## A15 Ti3Pd, Au(Pd), 1 in every 8 substituted
r²SCAN results
lattice constant a: 5.047 Å
mean distance from the doped site to its 12 nearest neighbours: 2.836 Å
change in volume per atom: 0.338 %

## WCo3 (space group I4/mmm)
GGA-PBEsol results
lattice constant a: 3.550 Å
lattice constant c: 14.23 Å

## IrCoNi2Al4 intermetallic (space group R-3m), Ru(Ir), 1 in every 4 substituted
r²SCAN results
lattice constant a: 4.108 Å
lattice constant c: 20.12 Å
mean distance from the doped site to its 14 nearest neighbours: 2.687 Å
change in volume per atom: -0.254 %

## In4GaAs5 (space group R3m)
r²SCAN results
lattice constant a: 4.261 Å
lattice constant c: 52.23 Å
density: 5.482 g/cm³
mean distance to the nearest neighbour: 2.585 Å
shortest distance between two atoms: 2.456 Å

## Ge2Si5 (space group C2/m)
r²SCAN results
lattice constant a: 16.95 Å
lattice constant b: 3.897 Å
lattice constant c: 9.520 Å

## rubidium lanthanum bismuth selenide Rb2LaBiSe4 (space group P2/m), Ge(Bi), 1 in every 4 substituted
HSE results
lattice constant a: 7.538 Å
lattice constant b: 4.355 Å
lattice constant c: 8.368 Å
mean distance from the doped site to its 6 nearest neighbours: 2.787 Å
change in volume per atom: -1.524 %

## potassium uranium oxide KUO3 (space group Pm-3m), Ti(U), 1 in every 7 substituted
GGA-PBEsol results
lattice constant a: 4.217 Å
mean distance from the doped site to its 6 nearest neighbours: 2.009 Å
change in volume per atom: -4.679 %

## Pb2STe (space group Pmc21), Bi substituting for Pb (6-fold site), 1 in 16
r²SCAN results
lattice constant a: 4.403 Å
lattice constant b: 7.285 Å
lattice constant c: 8.249 Å
mean distance from the doped site to its 6 nearest neighbours: 3.227 Å
change in volume per atom: 0.579 %

## AuInSn (space group F-43m), Hg substituting for In, 1 in 8
r²SCAN results
lattice constant a: 6.626 Å
mean distance from the doped site to its 4 nearest neighbours: 2.924 Å
change in volume per atom: -0.270 %

## rock-salt ScSe (space group Fm-3m), Li substituting for Sc, 1 in 16
r²SCAN results
lattice constant a: 5.458 Å
mean distance from the doped site to its 6 nearest neighbours: 2.705 Å
change in volume per atom: -0.198 %

## Hf2ZrN (space group Cmmm)
r²SCAN results
lattice constant a: 4.860 Å
lattice constant b: 9.081 Å
lattice constant c: 3.200 Å
density: 10.87 g/cm³
mean distance to the nearest neighbour: 2.236 Å
shortest distance between two atoms: 2.171 Å

## In5NAs4 (space group I-4)
r²SCAN results
lattice constant a: 9.268 Å
lattice constant c: 5.891 Å

## SnGe6Si (space group R3m)
r²SCAN results
lattice constant a: 4.077 Å
lattice constant c: 39.96 Å

## ZrNiBi (space group F-43m)
r²SCAN results
lattice constant a: 6.240 Å
density: 9.809 g/cm³
mean distance to the nearest neighbour: 2.702 Å
shortest distance between two atoms: 2.702 Å

## Zn3Ga2Ge3N8 (space group P-4), Sb(Ge) (site 1 of 2), 16.7% Sb substitution
r²SCAN results
lattice constant a: 4.565 Å
lattice constant c: 9.002 Å
mean distance from the doped site to its 4 nearest neighbours: 2.040 Å
change in volume per atom: 3.134 %

## zirconium niobium aluminum carbide ZrNbAlC (space group P-3m1), Sn(Al), 1 in every 8 substituted
r²SCAN results
lattice constant a: 3.221 Å
lattice constant c: 14.27 Å
mean distance from the doped site to its 12 nearest neighbours: 3.109 Å
change in volume per atom: 0.681 %

## monoclinic potassium bismuth niobium oxide KBi₂NbO₆ (space group C2/c, No. 15), substitutional rubidium on the potassium site, substitution level 1/4
GGA-PBEsol results
lattice constant a: 10.78 Å
lattice constant b: 10.09 Å
lattice constant c: 6.256 Å
mean distance from the doped site to its 6 nearest neighbours: 2.853 Å
change in volume per atom: 0.829 %

## SnAt2, In(Sn) in a sheet, 1 in every 12 substituted
r²SCAN results
lattice constant a: 4.592 Å
height between the outermost atoms: 3.866 Å
mean distance from the doped site to its 6 nearest neighbours: 3.244 Å
change in area per atom: -0.232 %

## Ba3SeF3 (space group R-3), Te(Se), 1 in every 4 substituted
r²SCAN results
lattice constant a: 7.802 Å
lattice constant c: 22.66 Å
mean distance from the doped site to its 6 nearest neighbours: 3.392 Å
change in volume per atom: 2.018 %

## Zn2SiO4-V (space group Imma)
r²SCAN results
lattice constant a: 5.748 Å
lattice constant b: 11.51 Å
lattice constant c: 8.397 Å
measured: a = 5.74, b = 11.507, c = 8.396 Å (diffraction, on the paper's own axes)

## yttrium zirconium copper silicide YZrCu4Si4 (space group P4/mmm), Fe(Cu), 25% Fe substitution
GGA-PBEsol results
lattice constant a: 3.819 Å
lattice constant c: 9.918 Å
mean distance from the doped site to its 4 nearest neighbours: 2.290 Å
change in volume per atom: -1.021 %

## beryllium copper iodide BeCu2I4 (space group I-42m)
r²SCAN results
lattice constant a: 6.057 Å
lattice constant c: 11.33 Å

## beryllium cadmium zinc telluride Be3CdZn2Te6 (space group P3m1), Cl(Te) (site 2 of 6), 1 in every 24 substituted
r²SCAN results
lattice constant a: 4.181 Å
lattice constant c: 21.02 Å
mean distance from the doped site to its 4 nearest neighbours: 2.597 Å
change in volume per atom: -0.367 %

## zirconium titanium nitride ZrTiN2 (space group P4mm)
r²SCAN results
lattice constant a: 3.140 Å
lattice constant c: 13.30 Å